DFT results

With r2SCAN+U, we obtain for σ-Ni2P2O7 a B0 of 137 GPa.
Calculations on O13 Ti8 (P-1, No. 2) with r2SCAN+U+rVV10 yield a B0 of 185 GPa.
With r2SCAN+rVV10, we obtain for Li2O (Fm-3m) a B0 of 89 GPa. Experiment gives it a bulk modulus of 82 GPa (300 K, from elastic constants by inelastic neutron scattering).
With r2SCAN, we obtain for Bi1 Pt2 Sc5 (I4/mcm, No. 140) a B0 of 78 GPa.
With r2SCAN+rVV10, we obtain for AgZn2GaSe2S2 (Cm) a B0 of 67 GPa.
Calculations on CaMnSnO4 (Pmc21) with r2SCAN+U yield a B0 of 145 GPa.
Calculations on HfTa3Si2 (Fmm2) with r2SCAN yield a B0 of 206 GPa.
With r2SCAN, we obtain for Ge1 S3 Tl2 (P-1, No. 2) a B0 of 17 GPa.
Calculations on MgCd2Se3 (Cmc21) with r2SCAN yield a B0 of 51 GPa.
Calculations on Ag1 Sb3 Sn2 (P-3m1, No. 164) with r2SCAN yield a B0 of 63 GPa.
With r2SCAN, we obtain for GaZr3N4 (Pm-3m) a B0 of 235 GPa.
With r2SCAN, we obtain for C1 Ti1 V1 (I-42d, No. 122) a B0 of 219 GPa.
With r2SCAN+rVV10, we obtain for Ag2Ga2Te3S (C2) a B0 of 50 GPa.
With r2SCAN, we obtain for wurtzite-derived Mg2SbN3 a B0 of 125 GPa.
With r2SCAN+rVV10, we obtain for selenospinel CuRh2Se4 a B0 of 106 GPa.
With r2SCAN, we obtain for Ag2MnGeS4 (I-4) a B0 of 61 GPa.
With r2SCAN, we obtain for lisiguangite (BiCuPtS3) a B0 of 72 GPa.
Calculations on Co1 Ge1 Si1 (F-43m, No. 216) with r2SCAN yield a B0 of 159 GPa.
With r2SCAN+rVV10, we obtain for Cd4 Hg1 Te5 (R3m, No. 160) a B0 of 43 GPa.
With r2SCAN, we obtain for Pb3 Te1 Zr5 (P6_3/mcm, No. 193) a B0 of 102 GPa.
With r2SCAN, we obtain for Co3 Ga1 Gd3 (Cmcm, No. 63) a B0 of 75 GPa.
Calculations on Hf3 O1 Zr1 (C2/m, No. 12) with r2SCAN yield a B0 of 140 GPa.
With r2SCAN, we obtain for tetragonal YOF (P4/nmm, No. 129) a B0 of 136 GPa.
Calculations on Mg1 Rh2 (Pnma, No. 62) with r2SCAN+rVV10 yield a B0 of 169 GPa.